First-principles data

* SrAl₄ [I4/mmm, #139], Ge substitutional on Al (Ge_Al) (5-fold site), 2.78% Ge: PBEsol cell length a 4.425 Å, c 11.14 Å, average distance from the dopant site to its 5 nearest neighbors 2.636 Å, relative change in volume per atom -0.238 %
* TiCoSi [Pnma, #62]: PBE cell length a 6.118 Å, lattice parameter b 3.708 Å, c 6.888 Å, crystal density 5.733 g/cm^3, mean nearest-neighbour distance 2.393 Å, smallest interatomic separation 2.283 Å; vs experimental value: a = 6.1 Å (powder, Guinier X-ray diffraction, on the paper's own axes)
* Zr₂TiPdSi₄ [Pm, #6], Ga substitutional on Si (Ga_Si) (site 2 of 4), 6.25% Ga: r2SCAN cell length a 5.034 Å, lattice parameter b 3.728 Å, c 7.181 Å, average distance from the dopant site to its 9 nearest neighbors 2.749 Å, relative change in volume per atom 0.204 %
* nickel monoaluminide [R3̄m, #166]: PBE cell length a 2.732 Å, c 11.70 Å
* cesium chloride [Pm3̄m, #221]: LDA cell length a 3.968 Å, crystal density 4.476 g/cm^3, mean nearest-neighbour distance 3.436 Å, mean separation ⟨d⟩ between cesium and its 8 closest neighbors 3.436 Å; vs experimental value: a = 4.12 Å (cubic CsCl type, quoted experimental value), density 3.988 g/cm³ (single crystal, 298 K)
* half-Heusler ScNiSb, Ag substitutional on Ni (Ag_Ni), 12.5% Ag: r2SCAN cell length a 6.136 Å, average distance from the dopant site to its 8 nearest neighbors 2.760 Å, relative change in volume per atom 2.580 %
* TaVC₂ [R3̄m, #166], W substitutional on Ta (W_Ta), 1 in 7: PBEsol cell length a 3.045 Å, c 14.71 Å, average distance from the dopant site to its 6 nearest neighbors 2.172 Å, relative change in volume per atom -0.526 %
* Ru₂Pt [R32, #155], Ni substitutional on Pt (Ni_Pt), 12.5% Ni: PBEsol cell length a 4.688 Å, c 12.95 Å, average distance from the dopant site to its 12 nearest neighbors 2.655 Å, relative change in volume per atom -1.208 %
* PtPdSi₂ [Pmc2₁, #26]: PBEsol cell length a 3.535 Å, lattice parameter b 6.004 Å, c 5.548 Å, crystal density 10.09 g/cm^3, mean nearest-neighbour distance 2.426 Å, smallest interatomic separation 2.412 Å
* Janus PtSSe, Cl substitutional on S (Cl_S), 25% Cl: PBE+D3(BJ) cell length a 3.684 Å, c 4.868 Å, average distance from the dopant site to its 3 nearest neighbors 2.585 Å, relative change in volume per atom 3.706 %
* pyrite-type palladium disulfide, Cl substitutional on S (Cl_S), 1 in 16: PBE cell length a 5.968 Å, average distance from the dopant site to its nearest neighbor 2.529 Å, relative change in volume per atom 0.626 %
* half-Heusler ScPtBi: PBEsol cell length a 6.447 Å, crystal density 11.13 g/cm^3, mean nearest-neighbour distance 2.792 Å, mean separation ⟨d⟩ between scandium and its 4 closest neighbors 2.792 Å
* K₄Pb₂P₂BrCl [Immm, #71]: PBE cell length a 6.646 Å, lattice parameter b 10.20 Å, mean separation ⟨d⟩ between chlorine and its 6 closest neighbors 3.147 Å, mean separation ⟨d⟩ between bromine and its 6 closest neighbors 3.279 Å
* Sc₃Ta₃Al₂N₂ [Amm2, #38], Ga substitutional on Al (Ga_Al) (11-fold site), 1 in 6: PBEsol cell length a 8.595 Å, lattice parameter b 3.243 Å, c 10.98 Å, average distance from the dopant site to its 11 nearest neighbors 2.942 Å, relative change in volume per atom -0.407 %
* hexagonal lanthana [P3̄m1, #164]: PBE cell length a 3.944 Å, c 6.192 Å; vs experimental value: a = 3.937, c = 6.13 Å (hexagonal)
* Zr2CN [R-3m]: r2SCAN cell length a 3.287 Å, c 16.15 Å
* Pd₂TeSe₃ [P2₁, #4]: PBE cell length a 6.060 Å, lattice parameter b 5.863 Å, c 8.740 Å, crystal density 6.177 g/cm^3, mean nearest-neighbour distance 2.478 Å, lattice angle β of the conventional cell 91.87 °
* SnSi2C3 [P3m1]: PBE cell length a 3.262 Å, c 16.12 Å
* WSBr [F4̄3m, #216], Nb substitutional on W (Nb_W), 1 in 8: PBE cell length a 10.10 Å, average distance from the dopant site to its 3 nearest neighbors 2.403 Å, relative change in volume per atom 1.189 %
* Sn3PbSe4 [Pm-3m]: r2SCAN cell length a 6.049 Å
* Li₂CdPb [Fm3̄m, #225]: r2SCAN cell length a 6.795 Å; vs experimental value: a = 6.69 Å (diffraction)
* Cs2InTlH6 [Fm-3m], Cd substituting for Tl, 1 in 4: PBEsol (remark: doubtful: the k-mesh, or the interpolation on it, may be too coarse) cell length a 8.873 Å, average distance from the dopant site to its 6 nearest neighbors 2.138 Å, relative change in volume per atom 0.698 %
* Zr₂As₃P [Pm, #6], Hf substitutional on Zr (Hf_Zr) (site 4 of 4), 6.25% Hf: PBE cell length a 6.769 Å, lattice parameter b 3.669 Å, c 9.038 Å, average distance from the dopant site to its 9 nearest neighbors 2.829 Å, relative change in volume per atom -0.088 %
* Ni3Sn [P63/mmc]: PBEsol cell length a 5.231 Å, c 4.193 Å; vs experimental value: a = 5.305, c = 4.254 Å (D0_19, phase stable below 900 C)